{"formula": "ordered K₀.₅Li₀.₅AuS", "sg": "Amm2", "xc": "r2SCAN+D3(BJ)-ATM", "electron effective mass [electron masses]": 0.43}
{"formula": "HfZr5Au2Ag", "sg": "Fmm2", "case": "+3% biaxial strain in the (001) plane", "xc": "GGA-PBEsol", "calculated band gap [eV]": 0.00}
{"formula": "N₂PbZn₂", "sg": "P3̄m1", "xc": "GGA-PBE", "density [g/cm³]": 8.497, "mean distance to the nearest neighbour [Å]": 2.239, "lattice constant a [Å]": 3.546, "lattice constant c [Å]": 6.568, "mean distance from the Pb site to its 6 nearest neighbours [Å]": 2.810}
{"formula": "silicon dioxide (SiO₂)", "sg": "Pna2₁", "case": "[100], [010] shear strain component = +2.25%", "xc": "GGA-PBE", "electron effective mass [electron masses]": 0.55, "experiment": "SiO2 (amorphous): electron mass 0.5 m_e (film, tunnelling effective mass, thermally grown thin oxide, Fowler-Nordheim tunnelling)"}
{"formula": "ordered HgS₀.₂Se₀.₈", "sg": "R3m", "case": "uniaxial strain ∥ [0001]: +2%", "xc": "GGA-PBEsol", "energy relative to the unstrained cell [meV/atom]": 2.108, "uniaxial stress, positive in tension [GPa]": 1.228}
{"formula": "ordered Sn₀.₄Ge₀.₆Se₀.₄Te₀.₆", "sg": "Cm", "case": "biaxially strained by +3% in the (001) plane, cell otherwise fixed", "xc": "GGA-PBEsol", "remark": "doubtful: the gap is so narrow that the bands may be crossed or inverted", "calculated band gap [eV]": 0.08}
{"formula": "IrO₄W", "sg": "Cmmm", "case": "uniaxial strain ∥ [010]: -2.4%", "xc": "optB88-vdW", "volume [Å³ per atom]": 11.2}
{"formula": "α-titanium aluminum carbide 312", "case": "+1% isotropic strain within the (0001) plane", "xc": "PET-MAD-S 1.6 (machine-learned potential)", "volume [Å³ per atom]": 12.9}
{"formula": "ordered Si₀.₅Ge₂.₅N₄", "sg": "Pm", "xc": "PBEsol+D3(BJ)", "electron effective mass [electron masses]": 0.27}
{"formula": "high-temperature clinoenstatite (magnesium metasilicate)", "sg": "C2/c", "case": "-1.5% isotropic strain within the (001) plane", "xc": "PW91", "volume [Å³ per atom]": 10.9, "experiment": "unstrained MgSiO3 (Pbca): volume 10.42 Å³/atom (diffraction)"}
{"formula": "h-BN", "sg": "P63/mmc", "xc": "rVV10", "remark": "doubtful", "hole mass (harmonic mean over directions) [m_e]": 0.962}
{"formula": "Cd2AsPTe6", "sg": "Cm", "case": "-1.5% uniaxial strain along [010]", "xc": "PBE+D3(BJ)", "longest distance from Te to its first shell of neighbours [Å]": 2.576}
{"formula": "Li2NbPO6", "sg": "R3", "xc": "SevenNet-0 (machine-learned potential)", "formation energy [eV per atom]": -2.21}
{"formula": "KCdF3", "sg": "Pm-3m", "case": "on the lattice of KZnF3", "xc": "GGA-PBE", "calculated smallest direct gap [eV]": 6.106}
{"formula": "selenium (Se)", "sg": "Pmma", "case": "+0.75% isotropic strain within the (010) plane", "xc": "GGA-PBEsol", "calculated band gap [eV]": 0.00, "experiment": "unstrained Se (phase not stated): band gap 1.86 eV (single crystal, indirect)"}
{"formula": "aluminum antimonide (AlSb)", "case": "uniaxial strain ∥ [110]: -1.6%", "xc": "GW (G0W0 from PBEsol)", "calculated smallest direct gap [eV]": 1.989, "experiment": "unstrained AlSb (F-43m): smallest direct gap 2.3 eV (300 K)"}